Computed values

A neutral vacancy on the Ca sublattice (VCa) in SrCaNI in P6_3mc (simulation box of 32 atoms) was studied in DD-RSH-CAM, where its theoretical widest gap near the Fermi level equals 0.964 eV, its theoretical gap between filled and empty levels equals 0.628 eV, its net spin moment of the cell equals 2 μB and its largest spin moment on one atom equals 0.679 μB. B1 lead(II) sulfide was studied in B3PW91, where its theoretical widest gap near the Fermi level equals 1.248 eV and its theoretical gap between filled and empty levels equals 1.248 eV. Experiment gives it a band gap of 0.41 eV (cubic, 298 K). A neutral vacancy on the Ca sublattice (VCa) in Ca2HgBr6 in C2/m (simulation box of 27 atoms) was studied in r²SCAN+D4, where its theoretical widest gap near the Fermi level equals 1.887 eV and its theoretical gap between filled and empty levels equals 0.689 eV. Y2TaNbO8 in Cm was studied in DSH, where its theoretical widest gap near the Fermi level equals 6.554 eV and its theoretical gap between filled and empty levels equals 6.554 eV. Cs2SiH6 in Fm-3m was studied in HISS, where its theoretical widest gap near the Fermi level equals 3.863 eV and its theoretical gap between filled and empty levels equals 3.863 eV. SrV3O7 in Pmmn was studied in N12-SX, where its theoretical widest gap near the Fermi level equals 3.508 eV, its theoretical gap between filled and empty levels equals 3.508 eV and its largest spin moment on one atom equals 0.974 μB. S substituting for O (site 2 of 2) in MgIn2GeO6 in R3 (1 in 24) was studied in HISS, where its theoretical widest gap near the Fermi level equals 3.991 eV and its theoretical gap between filled and empty levels equals 3.991 eV. A neutral O self-interstitial (O_i) in NaNiAsO4 in P-1 (simulation box of 42 atoms) was studied in GGA-PBEsol, where its theoretical widest gap near the Fermi level equals 0.741 eV and its theoretical gap between filled and empty levels equals 0.741 eV. Within HSE, Zn2Sn2As3Sb in C2 is found to have a theoretical widest gap near the Fermi level of 0.490 eV and a theoretical gap between filled and empty levels of 0.490 eV. C substituting for N (site 1 of 3) in Ga2AlN3 in P-4m2 (1 in 24) was studied in GGA-PBEsol (remark: doubtful), where its theoretical widest gap near the Fermi level equals 1.854 eV. In experiments on Ga2AlN3 (alloy, P63mc), the band gap is 4.09 eV (film, photoluminescence peak). Within HISS, Mg2InPN4 in Pmn21 is found to have a theoretical widest gap near the Fermi level of 4.228 eV and a theoretical gap between filled and empty levels of 4.228 eV. alpha-MoO3 in Pnma was studied in BEEF-vdW (remark: doubtful: it relaxed to a cell whose proportions differ from the given one's by over 8%), where its theoretical widest gap near the Fermi level equals 2.288 eV and its theoretical gap between filled and empty levels equals 2.288 eV. In experiments on it, the band gap is 2.8 eV (powder, diffuse reflectance). A neutral vacancy on the Ba sublattice (VBa) in Ba2CdSb2 in Ibam (simulation box of 30 atoms) was studied in HSE, where its theoretical widest gap near the Fermi level equals 0.916 eV and its theoretical gap between filled and empty levels equals 0.000 eV. Na2PtSe2 in Cmc2_1 was studied in HISS, where its theoretical widest gap near the Fermi level equals 2.302 eV and its theoretical gap between filled and empty levels equals 2.302 eV. A Sb-on-Lu substitution in fergusonite NbLuO4 (1 in 4) was studied in sX-LDA, where its theoretical widest gap near the Fermi level equals 3.294 eV and its theoretical gap between filled and empty levels equals 3.294 eV. Within GGA-PBEsol, a neutral vacancy on the Sc sublattice (VSc) (site 3 of 3) in Sc3In2GaN6 in Amm2 (simulation box of 24 atoms) (remark: doubtful: the moment doesn't fit the electron count, so bands are partly filled on this k-mesh) is found to have a theoretical widest gap near the Fermi level of 1.063 eV and a theoretical gap between filled and empty levels of 0.000 eV. Within LDA, Zn substituting for Si in CdSiP2 in I-42d (1 in 8) is found to have a theoretical widest gap near the Fermi level of 1.286 eV and a theoretical gap between filled and empty levels of 0.000 eV. Experiment gives undoped CdSiP2 (I-42d) a band gap of 2.2 eV. Within HSE, an In-for-Zn substitution (InZn) (site 1 of 2) in Zn3Ta2O8 in C2/c (1/6 substitution) is found to have a theoretical widest gap near the Fermi level of 4.179 eV and a theoretical gap between filled and empty levels of 0.000 eV. Experiment gives undoped Zn3Ta2O8 (C2/c) a band gap of 4.5 eV (powder, UV-Vis diffuse reflectance). Within HSE, an Y-for-Sc substitution (YSc) (5-fold site) in Sc2Zn2O5 in R3m (1/8 substitution) is found to have a theoretical widest gap near the Fermi level of 4.052 eV and a theoretical gap between filled and empty levels of 4.052 eV. W4Se5Te3 in P3m1 was studied in B3LYP, where its theoretical widest gap near the Fermi level equals 0.797 eV and its theoretical gap between filled and empty levels equals 0.797 eV. A neutral Se vacancy in CaLaAsSe in R3m (28-atom cell) was studied in DSH (remark: doubtful: the moment doesn't fit the electron count, so bands are partly filled on this k-mesh), where its theoretical widest gap near the Fermi level equals 0.607 eV, its theoretical gap between filled and empty levels equals 0.000 eV, its net spin moment of the cell equals 1.25 μB and its largest spin moment on one atom equals 0.037 μB. Within HSEsol, neutral antisite As on the Ga sublattice (AsGa) (next to 2 As and 2 Sb) in Ga2Al6As5Sb3 in Cm (simulation box of 32 atoms) (remark: doubtful) is found to have a theoretical widest gap near the Fermi level of 0.208 eV. Within r²SCAN+D3(BJ), neutral antisite Se on the W sublattice (SeW) (next to 2 S and 4 Se) in W2Mo3S4Se6 in Cm (simulation box of 30 atoms) is found to have a theoretical widest gap near the Fermi level of 0.404 eV and a theoretical gap between filled and empty levels of 0.200 eV. MoSSe in P3m1 was studied in TASK, where its theoretical widest gap near the Fermi level equals 0.659 eV and its theoretical gap between filled and empty levels equals 0.659 eV. When MoSSe (Janus 1H monolayer, P3m1) is measured, the optical gap is 1.75 eV (monolayer, 77 K, photoluminescence).